crystal; symmetry; case; theory; remark; result; expt.
gas-phase dissociative electron attachment e⁻ + InMe2(dmp) → InMe2⁻ + dmp; -; dmp: 3-dimethylaminopropyl; B2GP-PLYP-D3(BJ)//ωB97X-D3(BJ); not checked against measurements; reaction threshold energy from thermochemistry at 0 K 2.05 eV; -
elementary step HCN* + * → CN* + H* on CoSi2(111) with Si termination; -; -; optB88-vdW//rev-vdW-DF2; not checked against measurements; ΔE_rxn (species adsorbed separately) 0.30 eV; -
elemental silicon; -; substitutional Be (Be_{Si}); r²SCAN; -; "d_min(Be–Si), q = -1 2.20 angstrom; off-center displacement of Be (charge state -1) 0.02 angstrom"; -
hydroxylated (101) surface of α-cristobalite SiO2, 4.9 OH nm⁻², all single silanols; -; "reaction O-Hf(NEt2)3* + H2O + H2O → O-Hf(NEt2)2(OH)* + HNEt2 + H2O (co-reactant's ligand exchange; following O-H* + Hf(NEt2)4 → O-Hf(NEt2)3* + HNEt2; the grafted Hf is bonded to one O and one OH of the surface), 1.63 nm² cell"; transition-state theory on RPBE//r²SCAN+rVV10; "r2SCAN+rVV10 missed its lab check on barriers; a barrierless path may exist; a higher saddle may lie on the way; a lower path may exist"; "log₁₀ of the first-order rate constant for reaction from the adsorbed state, in s⁻¹, at 100 °C 3.4; log₁₀ of the first-order rate constant for reaction from the adsorbed state, in s⁻¹, at 200 °C 5.1; log₁₀ of the first-order rate constant for reaction from the adsorbed state, in s⁻¹, at 300 °C 6.2; log₁₀ of the first-order rate constant for reaction from the adsorbed state, in s⁻¹, at 400 °C 7.0"; -
gas-phase reaction SiH3(iBu) → SiH2 + isobutane; -; -; ωB97M-V//PBE0-D3(BJ); this method missed its lab check; "enthalpy of activation, ΔH‡, at T = 298 K for one step 292.3 kJ mol⁻¹; one-step free-energy barrier, ΔG‡, at T = 298 K and p = 1 bar 291 kJ mol⁻¹; one-step free-energy barrier, ΔG‡, at T = 500 K and p = 1 bar 291 kJ mol⁻¹; one-step free-energy barrier, ΔG‡, at T = 700 K and p = 1 bar 290 kJ mol⁻¹"; -
H3PO4-assisted water attack on BF2–OSi(OH)3 with B–O bond rupture in the aqueous phase (molecular model of borosilicate glass); -; 3 further explicit waters, etchant at 1 mol/L, associative path; ωB97M-V/SMD//B3LYP-D4; this method missed its lab check; "electronic energy ΔE of the prereaction complex referenced to the free reactants -58.7 kJ mol⁻¹; electronic energy of intermediate 1 (adduct) referenced to the infinitely separated reactants -104.6 kJ mol⁻¹; second-step (2 H transfers) transition-state electronic energy relative to the reactants at infinite separation -78.0 kJ mol⁻¹; E_elec rel. to isolated reactants (2nd intermediate, adduct) -81.3 kJ mol⁻¹; third-step (B–O bond scission) transition-state electronic energy relative to the reactants at infinite separation -59.5 kJ mol⁻¹; electronic energy change from the isolated reactants to the product complex -100.8 kJ mol⁻¹"; -
hafnium lead carbide MAX phase; -; -; RPBE; -; "cell parameter a 3.4029 angstrom; unit-cell parameter c 14.8657 angstrom"; a = 3.358 Å (powder)
H-transfer step from adsorbed CH2OH to the Ru(10-11) surface, CH2OH* → CHOH* + H*; -; -; optB88-vdW//rev-vdW-DF2; the same calculation in rev-vdW-DF2 missed its lab check; activation energy (Ea) relative to the adsorbed reactant state 0.38 eV; -
4H-SiC; P63mc; Ti on Si's site, on the quasi-cubic site of Si, net spin 0 μB at charge 0 and 1 μB at charge -1; r²SCAN; "one charge would lose its carrier to a band; from an extrapolated curve; such values missed their lab check"; "lattice relaxation energy in charge state -1, starting from the relaxed structure of charge state 0 0.26 eV; Huang–Rhys factor on the q = -1 potential energy surface, starting from the q = 0 structure 4.5"; -
amorphous In-Zn oxide (In:Zn = 1:5); -; "Zn atom (with a share of the trapped electrons; neighbours O at 1.97, 1.99 and 2.00 Å; nearest metal Zn at 2.61 Å; 2.11 Å from the defect) at an O vacancy (charge 0; the missing O was bonded to 4 Zn; nearest metals Zn at 1.4 Å, Zn at 1.7 Å, Zn at 2.1 Å, Zn at 2.5 Å and Zn at 3.6 Å)"; LAK ΔSCF on r²SCAN geometries; "not checked against measurements; a learned potential made the glass"; zinc 2p core-level binding energy minus its mean value in the film without defects 0.24 eV; -
Cl-transfer step from adsorbed MoO2Cl to the Mo(110) surface, MoO2Cl* → MoO2* + Cl*; -; -; r²SCAN+rVV10//rev-vdW-DF2; this method puts whole depositions too far uphill; ΔE_rxn (species adsorbed separately) -0.49 eV; -
β-trisilicon tetranitride; -; substitutional Pt impurity at the Si site (Pt_{Si}), charge -3, spin 1/2, about C1 symmetry, nucleus: N with 3 Si at 1.70 to 1.82 Å, 3.02 Å from the atom with the most spin; HSE; -; "smallest-magnitude principal value of the ¹⁴N hyperfine tensor 3.77 MHz; nitrogen-14 hyperfine interaction tensor eigenvalue with the middle absolute value 3.83 MHz; largest-magnitude principal component of the nitrogen-14 hyperfine interaction 5.64 MHz; core-polarization correction to the ¹⁴N Fermi-contact hyperfine coupling -0.42 MHz"; -
Si–N bond cleavage by F⁻ in the silicon nitride cluster model Si(NHSiH3)3-NH2 in aqueous solution; -; 3 further explicit waters, etchant at 1 mol/L, associative path; r²SCAN-D4/SMD//B3LYP-D4; this method missed its lab check; "relative Gibbs energy of the pre-reactive complex (25 °C, separated reactants as zero) 21.0 kJ mol⁻¹; activation free energy from the separated reactants to the first transition state (Si–F bond formation) at 25 °C 47.2 kJ mol⁻¹; G(first intermediate, adduct) − G(separated reactants) at 25 °C 33.7 kJ mol⁻¹; ΔG(separated reactants → adduct Int2) at 25 °C 22.0 kJ mol⁻¹; Gibbs free energy change from the isolated reactants to transition state 3 (silicon–nitrogen bond scission) at 25 °C 51.7 kJ mol⁻¹; G(product complex) − G(separated reactants) at 25 °C -23.4 kJ mol⁻¹"; -
amorphous Al2O3 with 7.2×10¹⁴ OH/cm²; -; "reaction Mo(MeCp)(CO)2(NO) → Mo(MeCp)(CO)(NO)* + CO (Mo(MeCp)(CO)2(NO) = dicarbonyl(methylcyclopentadienyl)(nitrosyl)molybdenum) at a full inhibitor layer of bis(dimethylamino)dimethylsilane (bound by SiMe2(NMe2)2 + H* → SiC4H12N* + C2H7N; 1.8 per nm²), less one molecule per cell,, 1.11 nm² cell, gas at 10 Pa"; transition-state theory on rev-vdW-DF2//r²SCAN+rVV10; "not checked against measurements; an unconfirmed saddle; one patch of a glass that a learned potential made; the slab has a lower form; with estimated vibrations"; "log10(r_net / s⁻¹) per site at 150 °C, competing reactions neglected -9.1; log10(r_net / s⁻¹) per site at 250 °C, competing reactions neglected -7.8; log10(r_net / s⁻¹) per site at 350 °C, competing reactions neglected -6.9"; -
gas-phase ligand-exchange intermediate (reactants WF6 + Al(CH3)2Cl, products WClF5 + Al(CH3)2F); -; singlet, with both the old and the new bonds; ωB97X-D3(BJ); -; "r_Al–F (bond formed during the reaction) 1.83 angstrom; Mayer bond order of the Al–F bond formed in the reaction 0.54"; -
the reaction HCOOH* → HCOO* + H* on Ir(111) precovered with 11.6 F per nm²; -; 1.03 nm² cell; harmonic transition-state theory on r²SCAN+rVV10//rev-vdW-DF2; "the same calculation in rev-vdW-DF2 missed its lab check on clean surfaces' barriers; the barrier may be too high, as the path starts above the reactants' lowest state"; "lg(k_fwd/s⁻¹) at 200 °C 3.5; lg(k_fwd/s⁻¹) at 300 °C 5.2; lg(k_fwd/s⁻¹) at 400 °C 6.3; log10 kb (s⁻¹ per site, unit coverages) at 300 °C 3.4"; -
gas-phase dissociative electron attachment e⁻ + NiPr → iPr⁻ + N; -; parent molecule: isopropylnitrene; B2GP-PLYP-D3(BJ)//ωB97X-D3(BJ); not checked against measurements; reaction threshold energy from thermochemistry at 0 K 3.35 eV; -
Al2O3/In0.5Ga0.5As(001) stack (As-terminated substrate); -; "O atom (bonded to 3 Al at 1.77 to 1.90 Å; 1.6 Å into the amorphous Al2O3 from the interface) in a stack"; HSE; "one small model of the interface; the alloy is an ordered stand-in"; ground-state O partial charge from intrinsic atomic orbitals -0.89 e; -
an isolated pair of neutral Zn and Sr atoms; -; lowest electronic state found, relative to the separate atoms; scalar-relativistic PBE0; not checked against measurements; "interatomic potential energy U(r) at r = 0.6 Å 1031.2 eV; interatomic potential energy U(r) at r = 0.7 Å 568.2 eV; interatomic potential energy U(r) at r = 0.8 Å 327.6 eV; interatomic potential energy U(r) at r = 0.9 Å 200.0 eV; interatomic potential energy U(r) at r = 1 Å 127.8 eV; interatomic potential energy U(r) at r = 1.1 Å 84.11 eV"; -
Pca2_1 ZrO2 (011) slab in vacuum (8 cation layers); -; polar axis c, with 3 H2O taken up on each face and 1 × (H⁺ taken off on the positive face and H⁺ added on the negative face) per 38 Å² cell; PBEsol on r²SCAN+rVV10 geometries; "not checked against measurements; some molecules are loosely bound and turn easily; sensitive to the arrangement of H"; difference in vacuum energy level, positively poled face minus negatively poled face -0.27 eV; -
single Ag adatom on freestanding 1H-MoS2 monolayer with a vertical O_S + O_S substitutional pair; -; -; rev-vdW-DF2 on r²SCAN+rVV10 geometries; not checked against measurements; ΔE‡ for passage through the sheet, relative to the landing site 5.96 eV; -
bixbyite indium sesquioxide; -; substitutional Li impurity at the In site (Li_{In}), charge -1, spin 1/2, on the In site with 6 O at a mean 2.19 Å, about C1 symmetry; HSE; this charge is never the stable one; "net spin magnetization summed over all In sites -0.02 electrons; net spin magnetization summed over all Li sites 0.00 electrons; net spin magnetization summed over all O sites 1.02 electrons"; -
indium(III) phosphide; -; H at an interstitial site complexed with H at an interstitial site (H_{i}–H_{i}), in its lowest form at each charge; HSE; the pair may not be bound; "relaxation volume (charge state +2, electron reservoir at the VBM) 29.5 Å3; relaxation volume ΔV_rel of the +2 charge state, Fermi energy at the conduction band edge 57.9 Å3; lower bound over defect orientations of the formation energy change per unit tensile biaxial strain in the (001) plane, charge +2, Fermi level at VBM -131 meV/%; biaxial strain coefficient of the defect formation energy ((001) plane, tensile positive), highest value over all orientations, charge state +2, Fermi energy at the valence-band edge -98 meV/%; rate of change of the formation energy with uniaxial-stress tensile strain along [110], q = +2, Fermi energy at the valence band edge, lowest value over orientations -88 meV/%; strain coefficient of the formation energy (tension positive) for uniaxial loading along [110] with free lateral relaxation, most positive over orientations, charge +2, Fermi level at EV -37 meV/%"; -
amorphous ternary oxide containing indium and gallium in a mole ratio of 1 to 1; -; "O atom (bonded to 3 In and 1 Ga; 3.84 Å from the defect) at interstitial H (charge +1; as a hydroxyl; nearest metals In at 2.6 Å, In at 2.7 Å, Ga at 2.8 Å, In at 2.8 Å and Ga at 2.9 Å)"; HSE06 on r²SCAN geometries; "such values missed their lab check; a learned potential made the glass"; ¹⁷O QCC (C_Q) 2.55 MHz; -
bare Mo(110) versus α-cristobalite SiO2(101) with 4.9 single silanols per nm²; -; "initial uptake of MoCl5 after the inhibitor aniline (100 Pa; a full layer wherever it stays), precursor at 10 Pa"; transition-state theory on optB88-vdW//r²SCAN+rVV10 (no better than guessing on published processes); "r2SCAN+rVV10 missed its lab check on sticking probabilities; first steps on ideal surfaces, not a film's selectivity; this approach missed its lab check on selectivity; uptake on hydroxylated cristobalite may be too high"; "log10 of the uptake rate on Mo(110) over that on hydroxylated cristobalite (250 °C) 0.0; log10 of the uptake rate on Mo(110) over that on hydroxylated cristobalite (550 °C) -1.9"; -
an isolated pair of neutral Li and Ta atoms; -; lowest electronic state found, relative to the separate atoms; scalar-relativistic CCSD(T); "not checked against measurements; lacks spin-orbit coupling, which matters here"; "interatomic potential energy U(r) at r = 0.7 Å 121.2 eV; interatomic potential energy U(r) at r = 0.8 Å 75.18 eV; interatomic potential energy U(r) at r = 0.9 Å 47.27 eV; interatomic potential energy U(r) at r = 1 Å 29.81 eV; interatomic potential energy U(r) at r = 1.1 Å 18.91 eV; interatomic potential energy U(r) at r = 1.2 Å 12.16 eV"; -
pair of neutral Sr and I atoms in vacuum; -; lowest electronic state found, relative to the separate atoms; scalar-relativistic r²SCAN; not checked against measurements; "interatomic potential energy U(r) at r = 0.35 Å 7991.7 eV; interatomic potential energy U(r) at r = 0.4 Å 5493.3 eV; interatomic potential energy U(r) at r = 0.45 Å 3914.5 eV; interatomic potential energy U(r) at r = 0.5 Å 2896.5 eV; interatomic potential energy U(r) at r = 0.6 Å 1690.4 eV; interatomic potential energy U(r) at r = 0.7 Å 1010.6 eV"; -
gas-phase dissociation ReO3(OMe) → ReO2(OMe) + O; -; -; PBE0-D3(BJ)//ωB97X-D3(BJ); not checked against measurements; ΔE_diss(0 K) 5.87 eV; -
non-crystalline InGaZnO4 formed by cooling at 3 kelvin per picosecond; -; "In atom (bonded to 6 O; 2.68 Å from the defect) at interstitial H (charge -1; as a hydroxyl; nearest metals Zn at 2.4 Å, Ga at 2.5 Å, In at 2.6 Å, In at 2.7 Å and Zn at 3.0 Å)"; HSE06 on r²SCAN geometries; "such values missed their lab check, which had only other elements; a learned potential made the glass; it may ionize in a larger cell; metals trap two of the electrons, and in HSE06 such forms are almost never as stable as charge +1; includes a lasting rearrangement of the glass"; ¹¹⁵In NQCC (C_Q) 132 MHz; -
zircon-type hafnium orthosilicate; -; H at an interstitial site (H_{i}), in its lowest form at each charge; r²SCAN; not checked against measurements; "relaxation volume (charge state -1, electron reservoir at the VBM) 2.9 Å3; relaxation volume ΔV_rel of the -1 charge state, Fermi energy at the conduction band edge -1.1 Å3; dE_f/dε_∥ ((001) biaxial strain, tension positive, charge state -1, EF = E_VBM) 22 meV/%; rate of change of the formation energy with uniaxial-stress tensile strain along [100], q = -1, Fermi energy at the valence band edge, lowest value over orientations -12 meV/%; strain coefficient of the formation energy (tension positive) for uniaxial loading along [100] with free lateral relaxation, most positive over orientations, charge -1, Fermi level at EV 33 meV/%"; -
Ni(CH2CHCH2)Cp adsorbed on Al/Ni-terminated NiAl(110) precovered with 0.6 Ni(Cp) per nm²; -; 1.64 nm² cell; optB88-vdW//rev-vdW-DF2; the same calculation in rev-vdW-DF2 missed its lab check on clean surfaces; formation energy (against Ni(CH2CHCH2)Cp(g)) -0.87 eV; -
aqueous cleavage of the Si-N bond of SiF3-N(SiH3)2 (a cluster model of silicon nitride) by water (helped by NH4⁺); -; 3 further explicit waters, etchant at 1 mol/L, associative path; LC-ωPBE-D3(BJ)/SMD//B3LYP-D4; "this method missed its lab check; ωB97M-V's Si-N barriers are far below those from measured etch rates"; "largest free energy barrier at 25 °C measured from the reactants or any preceding minimum 41.3 kJ mol⁻¹; log10(k_Eyring/s⁻¹) per bond at 25 °C with 1 mol/L etchant 5.6"; -